Calculated properties

Experimentally, PuCo2 (Fd-3m) has a volume of 14.55 Å³/atom (diffraction). When PuCo2 in Fd-3m is calculated with PET-OMat-S (machine-learned potential), the cell volume per atom is 13.6 Å³/atom.
We ran SOGGA on Rh3GaC in Pm-3m and found that its incompressibility is 258 GPa.
We ran DFT-PBEsol on TiCo2Al5 in I4/mmm and found that its lowest optical phonon frequency at Γ (imaginary shown as negative) is 181.8 cm-1.
We ran LDA+U on C20H14MnO10 in P-1 (remark: doubtful) and found that its average electron effective mass is 3.31 mₑ.